First-principles data

Ti₄VN₅ (R3̄m) by r2SCAN meta-GGA => lattice constant a 2.981 Å, lattice constant c 36.42 Å, density 5.552 g/cm³, mean distance to the nearest neighbour 2.101 Å, shortest distance from N to its first shell of neighbours 2.086 Å, longest distance from N to its first shell of neighbours 2.124 Å
H₄NF (P6₃mc), biaxial ε∥ = -0.5%, (0001) plane by DFT-LDA => volume 9.5 Å³ per atom; vs measured: unstrained H4NF (P63mc): volume = 10.17 Å³/atom (diffraction)